{"compound": "Ta₃Nb₃W₄Mo₄", "space_group": "Amm2", "system": "Amm2 ordering, 67% unlike pairs", "method": "PET-OMat-S (machine-learned potential)", "V/N [Å^3/atom]": 16.9}
{"compound": "Mn₄CoAl₅", "space_group": "P4/mmm", "system": "(001) in-plane biaxial strain of +1%", "method": "r²SCAN", "V/N [Å^3/atom]": 13.1}
{"compound": "Zn₅S₂Se₂Te", "space_group": "R3m", "method": "GGA-PBEsol", "V/N [Å^3/atom]": 18.2}
{"compound": "IrSn4", "space_group": "Ccce", "system": "-2% uniaxial strain along [001]", "method": "PET-OMat-S (machine-learned potential)", "V/N [Å^3/atom]": 23.6, "lab value": "unstrained IrSn4 (I41/acd): volume = 22.66 Å³/atom (diffraction)"}
{"compound": "Zr₄MoN₄", "space_group": "I4/m", "method": "GGA-PBEsol", "V/N [Å^3/atom]": 12.5}
{"compound": "TiMn₄Al", "space_group": "F-43m", "system": "(111) in-plane biaxial strain of -3%", "method": "rSCAN", "V/N [Å^3/atom]": 11.6}
{"compound": "AgCdSbS4", "space_group": "C2", "system": "I-4 order", "method": "GGA-PBEsol", "V/N [Å^3/atom]": 25.6}
{"compound": "TlVN₂", "space_group": "Fd-3m", "method": "HSE", "V/N [Å^3/atom]": 17.1}
{"compound": "NbCo₂Si", "space_group": "Fm-3m", "method": "DFT-LDA", "V/N [Å^3/atom]": 11.9}
{"compound": "BaPdC₂O₆", "space_group": "R-3m", "method": "GGA-PBEsol", "V/N [Å^3/atom]": 12.7}
{"compound": "Mg₆BiSbN", "space_group": "F-43m", "system": "(001) in-plane biaxial strain of +3%", "method": "GGA-PBEsol", "V/N [Å^3/atom]": 20.1}
{"compound": "GaAl₇P₂As₆", "space_group": "Pm", "system": "(100) in-plane biaxial strain of -1%", "method": "r²SCAN", "V/N [Å^3/atom]": 22.0}
{"compound": "scheelite-type lutetium orthoarsenate", "method": "HSE", "V/N [Å^3/atom]": 11.3, "lab value": "LuAsO4 (I41/amd): volume = 12.53 Å³/atom (diffraction)"}
{"compound": "K₂CdSiTe₄", "space_group": "I-42m", "system": "I-42m ordering, 33% unlike pairs", "method": "PET-MAD-S 1.6 (machine-learned potential)", "V/N [Å^3/atom]": 32.7}
{"compound": "Ga₇AlSe₅S₃", "space_group": "P3m1", "method": "rev-vdW-DF2", "V/N [Å^3/atom]": 23.8}
{"compound": "Ga₄AlN₂Sb₃", "space_group": "R3m", "method": "r²SCAN+D4", "V/N [Å^3/atom]": 20.9}
{"compound": "Ta₅Ni", "space_group": "P4/mmm", "method": "EAM (force field)", "V/N [Å^3/atom]": 16.7}
{"compound": "TaWSSe₃", "space_group": "P-3m1", "system": "at p = 6 GPa", "method": "rVV10", "V/N [Å^3/atom]": 19.5}
{"compound": "BaSrZr2O6", "space_group": "Pmma", "system": "Pmma order with 67% unlike pairs", "method": "MACE-MPA-0 (machine-learned potential)", "V/N [Å^3/atom]": 14.9}
{"compound": "Ta₂Re₂S₆TeSe", "space_group": "Cm", "method": "HSE", "V/N [Å^3/atom]": 23.0}
{"compound": "H6InGaN2F6", "space_group": "Cm", "system": "+2% biaxial strain in the (001) plane", "method": "PET-OMat-S+D3(BJ) (machine-learned potential)", "V/N [Å^3/atom]": 10.4}
{"compound": "C₄H₁₂F₄O₂Se₂Sn₂", "space_group": "P-1", "system": "uniaxial strain ∥ [100]: +1.2%", "method": "rVV10", "V/N [Å^3/atom]": 12.0}
{"compound": "KTlInTiCl₆", "space_group": "R3", "method": "r²SCAN", "V/N [Å^3/atom]": 29.5}
{"compound": "ScNbBi", "space_group": "I4/mmm", "method": "PET-OMAD-S (machine-learned potential)", "V/N [Å^3/atom]": 21.6}